When rhombohedral Cr4GeSe8 in No. 166 is calculated with WC, the DOS within ~0.4 eV of EF is 0.498 states/eV per atom, the degree of spin polarisation around EF is 72.85 % and the maximum local spin moment is 2.962 μB. When the (11-20) surface of ScPt4Al3 in R-3m (8.6 Å film) is calculated with DFT (r2SCAN), the work function Φ is 4.72 eV. When orthorhombic Ca2MgTeS2 in No. 71 is calculated with DFT-PBEsol, the atomic volume is 23.5 Å³ per atom. We ran DFT (r2SCAN) on the neutral oxygen interstitial (O_i) in monoclinic AgAl in No. 11 (calculated in a cell of 32 atoms) and found that its DOS within ~0.4 eV of EF is 0.216 states/eV per atom. When a (100)-oriented surface of tetragonal Zr2Ti2BiSb in No. 107 (4.0 Å thin film) is calculated with DFT (LDA), the work function Φ is 3.48 eV. When a bismuth-for-sulfur substitution (Bi_S) (next to 1 Mo and 2 Ti) in monoclinic TiMo3S2Se6 in No. 8 (1 out of 4) is calculated with HSEsol, the DOS within ~0.4 eV of EF is 0.210 states/eV per atom. We ran DFT-PBEsol on a thallium-for-indium substitution (Tl_In) in tetragonal FePd6In in No. 123 (1 out of 4) and found that its lattice parameter a is 3.912 Å, its unit cell dimension c is 7.773 Å, its average of the 12 shortest interatomic distances from the doping site is 2.824 Å and its volume change per atom is 0.431 %. We ran hybrid DFT (HSE06) on a zinc-for-indium substitution (Zn_In) (site 1 of 2) in tetragonal TaPt12In3 in No. 123 (1 out of 6) and found that its substitutional energy is 0.43 eV. We ran MS2 on Se substituting for Cl (site 1 of 2) in Li6NCl3 in P-3m1 (1 in 12) (remark: doubtful: the moment doesn't fit the electron count, so bands are partly filled on this k-mesh) and found that its total spin magnetic moment of the cell is 0.778 μB and its maximum local spin moment is 0.074 μB. We ran PBE0 on Gd substituting for Hf in cotunnite HfO2 in Pnma (6.25% Gd) (remark: doubtful) and found that its total spin magnetic moment of the cell is 6.25 μB and its maximum local spin moment is 6.834 μB. When Pd6Ga8Al in R-3 is calculated with DFT-PBEsol, the atomic volume is 16.0 Å³ per atom. We ran DFT (r2SCAN) on a (110)-oriented surface of tetragonal TaPd in No. 129 (4.6 Å thin film) and found that its E_surf is 2.20 J m⁻². We ran hybrid DFT (HSE06) on a tantalum-for-germanium substitution (Ta_Ge) in LiNbO3-type ZnGeO3 (1 out of 8) and found that its computed largest spacing between adjacent energy levels near the Fermi level is 3.435 eV and its computed electronic gap between occupied and empty levels is 0.000 eV. We ran DFT (r2SCAN) on a neutral H vacancy (site 1 of 2) in AgH2SO5 in P-1 (36-atom cell, from the pure elements) (remark: doubtful) and found that its energy of formation is 2.02 eV. When tetragonal TiVSn in No. 139 is calculated with SCAN+rVV10 (remark: doubtful: it includes the strain energy of another functional's geometry), the formation energy is -0.29 eV atom⁻¹. We ran DFT-PBEsol on hexagonal NiSn in No. 191 and found that its atomic volume is 16.8 Å³ per atom. Experimentally, NiSn (P63/mmc) has a volume of 18.18 Å³/atom (diffraction).